Calculated properties

ZrP2 (Pnma, No. 62); PBEsol; cell volume per atom: 16.2 A^3/atom; vs experimental value: volume 16.69 Å³/atom (diffraction)
AsVO4 (Cmcm, No. 63); PBE; cell volume per atom: 12.1 A^3/atom
In4GaNAs4 (Imm2, No. 44); GFN1-xTB (tight binding); cell volume per atom: 24.0 A^3/atom
TiGe2O6 (C2, No. 5); PBE; cell volume per atom: 15.7 A^3/atom
ZrTi (P-3m1, No. 164); PET-MAD-S 1.6 (machine-learned potential); cell volume per atom: 20.6 A^3/atom
CoFe (Cmmm, No. 65); PBEsol; cell volume per atom: 10.9 A^3/atom; vs experimental value: CoFe (Pm-3m): volume 11.66 Å³/atom (diffraction)
chalcopyrite ZnSnP2 (I-42d, No. 122); LDA; cell volume per atom: 22.0 A^3/atom
Ir3Te2Se4 (Cm, No. 8); PET-MAD-S 1.6 (machine-learned potential); cell volume per atom: 21.1 A^3/atom
monoclinic CuF2 (P21/c); PBE; cell volume per atom: 12.2 A^3/atom; vs experimental value: volume 11.45 Å³/atom (diffraction)
HfSnTe4 (P2/m); PBE+D3(BJ); cell volume per atom: 30.6 A^3/atom
K2TeCl6 (Fm-3m, No. 225); revPBE+D3; cell volume per atom: 29.3 A^3/atom; vs experimental value: volume 28.96 Å³/atom (diffraction)
AlInB6N4P4 (Pm); PET-MAD-S 1.6+D3(BJ) (machine-learned potential); cell volume per atom: 13.3 A^3/atom
Mg (R-3m, No. 166); PBEsol; cell volume per atom: 22.5 A^3/atom; vs experimental value: Mg (P63/mmc): volume 23.79 Å³/atom (diffraction)
Ga2AsSb (P3m1); PET-MAD-S 1.6 (machine-learned potential); cell volume per atom: 25.9 A^3/atom
GdNiSi (P4/nmm, No. 129); PET-OMat-S (machine-learned potential); cell volume per atom: 18.1 A^3/atom
β-AlH3; r2SCAN; cell volume per atom: 11.4 A^3/atom; vs experimental value: AlH3 (Pnnm): volume 9.52 Å³/atom (293 K, diffraction)
β-MoGe2 (I4/mmm); PBEsol; cell volume per atom: 14.8 A^3/atom; vs experimental value: MoGe2 (Pnma): volume 15.65 Å³/atom (diffraction)
InGaSe2 (P63mc); LDA; cell volume per atom: 26.1 A^3/atom
cubic BaZrO3 (Pm-3m); PET-OMAD-S (machine-learned potential); cell volume per atom: 14.6 A^3/atom; vs experimental value: volume 14.73 Å³/atom (diffraction)
Sr2HfTiO6 (Fm-3m, No. 225); PBE; cell volume per atom: 13.3 A^3/atom
Ta3Cu (Pm-3m, No. 221); ADP (force field); cell volume per atom: 16.5 A^3/atom
SnO (Pmn2_1, No. 31); rVV10; cell volume per atom: 19.7 A^3/atom; vs experimental value: SnO (P4/nmm): volume 18.13 Å³/atom (296 K, diffraction)
Al2PAs (R3m); SevenNet-l3i5 (machine-learned potential); cell volume per atom: 22.0 A^3/atom
HgMgS2 (P4/mmm, No. 123); PBEsol; cell volume per atom: 19.2 A^3/atom